formula, symmetry, functional, remark, formation energy [eV per atom], experimental value
tetragonal Ta-Ti-Rh compound TaTiRh₂, P4/mmm, RPA@r2SCAN, -, -0.52, -
monoclinic tantalum nickel oxide Ta₃NiO₈, Cm, DFT (LDA), doubtful: it includes the strain energy of another functional's geometry, -2.77, -
tetragonal Fe-Cu compound FeCu, P4/mmm, r2SCAN-L, -, 0.15, "FeCu (alloy, Fm-3m): formation enthalpy = 25.99 kJ/mol (DSC heat of decomposition into Fe and Cu)"
orthorhombic niobium boride NbB₄, Immm, DFT-HSE06, -, -0.10, -